DFT results

Crystal; Space group; System; Method; Remark; Result; observed
Li5Sn2; R-3m, rhombohedral; -; r2SCAN; -; enthalpy of formation -0.44 eV per atom; formation enthalpy = -282 kJ/mol (δ)
CuMnBr4; P2/m, monoclinic; -; r2SCAN+U; the magnetic order is undecided; net magnetization 0.00 Bohr magnetons per atom; -
CaTc2CAs; Cmcm; -; the learned potential PET-MAD, at its own relaxed structure and not DFT's; -; "volume after relaxation with a machine-learning potential only 15.86 Å^3/atom; formation energy (MLIP relaxation, no DFT) -0.389 eV per atom; energy relative to competing phases after MLIP-only relaxation 161 meV/atom"; -
YOs4B4; P4_2/n, tetragonal; without spin polarization; PBE; -; cell volume per atom 12.7 Å^3/atom; -
Co2InTeSe2; I-4m2, tetragonal; -; r2SCAN; -; enthalpy of formation -0.26 eV per atom; -
Tl2HgCd2Te4; C2/c; -; r2SCAN+rVV10; -; "density 7.66 g/cc; cohesive energy per atom 2.38 eV per atom"; -
AcFeSi; P4/nmm, tetragonal; -; r2SCAN+rVV10; -; "largest site-resolved magnetic moment 2.40 μ_B; net magnetization 0.00 T; absolute spin polarisation at the Fermi level 0.0 %; FM stabilisation energy against the most favourable competing order -134 meV per magnetic atom"; -
MgVMnH6; P4/nmm, tetragonal; without spin polarization; r2SCAN; -; theoretical Eg 0.00 eV; -
BaZrSe3 (barium zirconium selenide); P-1, triclinic; -; r2SCAN+rVV10; -; cell volume per atom 30.0 Å^3/atom; -
KHSeO3 (potassium hydrogen selenite); P-1, triclinic; -; r2SCAN; -; cell volume per atom 14.2 Å^3/atom; -
B2O3 (boric oxide); P4_12_12, tetragonal; -; HSE06; -; enthalpy of formation -2.42 eV per atom; B2O3 (phase not stated): formation enthalpy = -1272.8 kJ/mol (298 K, crystalline)
Ca6NiHg3; Immm, orthorhombic; -; r2SCAN; -; cell volume per atom 28.8 Å^3/atom; -
TlAlSiTe4; I222, orthorhombic; -; r2SCAN+rVV10; -; cell volume per atom 33.8 Å^3/atom; -
Fr2CoO3; Cmcm, orthorhombic; -; r2SCAN+U; -; "largest site-resolved magnetic moment 2.84 μ_B; net magnetization 0.00 T; FM stabilisation energy against the most favourable competing order -289 meV per magnetic atom"; -
CoC4N3; R-3c, rhombohedral; -; r2SCAN; -; enthalpy of formation 0.58 eV per atom; -
TlCuF3; Pm-3m; -; r2SCAN; -; "density 7.89 g/cc; energy relative to competing phases 39 meV/atom; cohesive energy per atom 3.59 eV per atom; D(EF) 0.21 per eV per atom"; -
Cs2AgF6; I4/mmm, tetragonal; -; HSE06; -; theoretical Eg 2.16 eV; -
Ti5Sn3; P63/mcm; -; r2SCAN; -; cell volume per atom 19.0 Å^3/atom; volume = 19.13 Å³/atom (diffraction)
YCoC2H; Amm2; -; PBE; -; "density 5.80 g/cc; energy relative to competing phases 30 meV/atom; cohesive energy per atom 5.77 eV per atom; D(EF) 0.18 per eV per atom"; -
orpiment (diarsenic trisulfide); P2_1/c, monoclinic; -; r2SCAN+rVV10; -; "density 3.46 g/cc; energy relative to competing phases -27 meV/atom; cohesive energy per atom 3.24 eV per atom"; "density = 3.49 g/cm³ (orpiment, specific gravity); As2S3 (phase not stated): cohesive energy = 3.32 eV per atom (heats of formation)"
InBi (indium bismuthide); P4/nmm, tetragonal; -; LDA; -; enthalpy of formation -0.01 eV per atom; -
AgRuO3; R-3c, rhombohedral; -; r2SCAN; -; "density 6.71 g/cc; energy relative to competing phases -18 meV/atom; cohesive energy per atom 4.34 eV per atom"; -
CaMnTc2O6; R3, rhombohedral; -; HSE06; -; enthalpy of formation -1.98 eV per atom; -
Mn4P2Se; I-4m2, tetragonal; -; r2SCAN+rVV10; -; theoretical Eg^dir 0.24 eV; -